First-principles data

hexagonal ordered Ge₁.₅Si₁.₅N₄ (P6̄), substitutional aluminum impurity at the germanium site, 1 of 6 replaced; r2SCAN+D3(BJ) (remark: doubtful: it includes the strain energy of another functional's geometry); substitutional energy -1.38 eV
trigonal TiSi₃C₄(112̄0) slab (P3m1), film thickness 7.8 Å; HSE06; IP 5.09 eV
Si2CGe (P63mc); PBE; density of states N(E) averaged over approximately E_F ± 0.2 eV 0.213 states/eV per atom
PtGe, (010) film, about 7 Å thick; PBEsol; WF 4.79 eV
orthorhombic AuCuSn₂(010) slab (Pnnm), film thickness 10.9 Å; rev-vdW-DF2 (remark: doubtful: it includes the strain energy of another functional's geometry); surface energy 0.76 J/m²
orthorhombic MgCd₂Te₃(010) slab (Imm2), film thickness 6.9 Å; HSE06@PBE; IP 5.98 eV
monoclinic ordered Sb₂S₁.₅Te₁.₅ (P2₁/m); r2SCAN+D3(BJ); mean atomic volume 29.3 Å³ per atom
trigonal In₃ScAl₂N₆ (P31m), substitutional magnesium impurity at the indium site, 1 of 9 replaced; MACE-MPA-0 (machine-learned potential); substitutional energy -1.49 eV
rhombohedral CuAlTe₂ (R3̄m); PBE; enthalpy of formation -0.15 eV per atom
rhombohedral CoPd (R3̄m); PBEsol; lattice parameter a 2.638 Å; c-axis length 12.68 Å
monoclinic Ni₃In₂Sb₂(001) slab (C2/m), film thickness 9.9 Å; LDA (remark: doubtful: it includes the strain energy of another functional's geometry); surface energy 0.88 J/m²
MgZn5Se3Te3 (P3m1), neutral H interstitial, 36-atom cell; PBEsol; max. displacement of host atoms 0.533 Å
TaFe2 (Fd-3m), neutral Ta-on-Fe antisite, 24-atom cell; PBEsol (remark: doubtful); total spin magnetic moment of the cell 12.66 μB
Ti2SnGeO8 (P-1); PBEsol (remark: doubtful: the cell and its end members may not have kept one structure); ΔH_mix relative to Sn₃GeO₈ (C2/m) and Ti₃GeO₈ (C2/m) 27.40 meV per atom
orthorhombic Li₉Bi₂Sb (Immm); r2SCAN (remark: doubtful); m_e* 0.34 m_0
orthorhombic MgCu₂O₃(100) slab (Pmmn), film thickness 4.1 Å; PW91; calculated E_g 0.00 eV [experiment: bulk MgCu2O3 (Pmmn): band gap = 1.0 eV]